{"formula": "PrPt4B", "sg": "P6/mmm", "xc": "PBEsol", "V/N [Å³ per atom]": 16}
{"formula": "PbLaBS4", "sg": "P21", "xc": "r2SCAN", "V/N [Å³ per atom]": 23}
{"formula": "NbS2Cl2", "sg": "C2/m", "experimental value": "volume 21.90 Å³/atom (diffraction)", "xc": "vdW-DF-cx", "V/N [Å³ per atom]": 21}
{"formula": "NaCl-type AgI", "experimental value": "AgI (P6mm): volume 34.45 Å³/atom (diffraction)", "xc": "r2SCAN", "V/N [Å³ per atom]": 29}
{"formula": "LiBeAs (lithium beryllium arsenide)", "sg": "P4/nmm", "experimental value": "volume 14.57 Å³/atom (diffraction)", "xc": "rev-vdW-DF2", "V/N [Å³ per atom]": 14}
{"formula": "RbB2F7", "sg": "C2", "xc": "PBE0", "V/N [Å³ per atom]": 19}
{"formula": "NH4GaBr4", "sg": "I41/a", "xc": "HSE06+D3", "V/N [Å³ per atom]": 20}
{"formula": "ZnSi2As2", "sg": "I41/amd", "xc": "r2SCAN", "V/N [Å³ per atom]": 21}
{"formula": "LiOs2Si2 (lithium osmium silicide)", "sg": "I4/mmm", "xc": "r2SCAN", "V/N [Å³ per atom]": 16}
{"formula": "CuAlCl4", "sg": "P-42c", "experimental value": "CuAlCl4 (Pna21): volume 25.06 Å³/atom (293 K, diffraction)", "xc": "optB86b-vdW", "V/N [Å³ per atom]": 24}
{"formula": "MgHgCr2O8 (magnesium mercury chromium oxide)", "sg": "C2/m", "xc": "r²SCAN+rVV10", "V/N [Å³ per atom]": 13}
{"formula": "pyrite-type PdSe2", "experimental value": "PdSe2 (Pbca): volume 21.20 Å³/atom (diffraction)", "xc": "r²SCAN+rVV10", "V/N [Å³ per atom]": 20}
{"formula": "K2MoS2 (potassium molybdenum sulfide)", "sg": "R-3", "xc": "PBEsol", "V/N [Å³ per atom]": 24}
{"formula": "CsRh2Si2 (cesium rhodium silicide)", "sg": "I4/mmm", "xc": "r2SCAN", "V/N [Å³ per atom]": 24}
{"formula": "MgNiO2 (magnesium nickel oxide)", "sg": "Fd-3m", "xc": "r²SCAN+U", "V/N [Å³ per atom]": 9}
{"formula": "Y2TeF4", "sg": "R-3m", "xc": "r2SCAN", "V/N [Å³ per atom]": 15}
{"formula": "WP (tungsten phosphide)", "sg": "P63/mmc", "experimental value": "WP (Pnma): volume 14.39 Å³/atom (diffraction)", "xc": "r2SCAN", "V/N [Å³ per atom]": 14}
{"formula": "Bi3SbBrCl3", "sg": "C2/m", "xc": "r²SCAN+rVV10", "V/N [Å³ per atom]": 32}
{"formula": "Li2S2", "sg": "P42/mnm", "xc": "r2SCAN", "V/N [Å³ per atom]": 19}
{"formula": "Rb2PdSe2", "sg": "Immm", "xc": "r²SCAN+rVV10", "V/N [Å³ per atom]": 29}
{"formula": "Heusler MgPd2In", "xc": "r2SCAN", "V/N [Å³ per atom]": 17}
{"formula": "KNaNb2O6", "sg": "Pmc21", "xc": "r2SCAN", "V/N [Å³ per atom]": 13}
{"formula": "alpha-UO3", "sg": "P-3m1", "experimental value": "UO3 (Pm-3m): volume 18.06 Å³/atom (diffraction)", "xc": "r2SCAN", "V/N [Å³ per atom]": 13}
{"formula": "LaPd6In8Pb2 intermetallic", "sg": "I4/mmm", "xc": "r2SCAN", "V/N [Å³ per atom]": 21}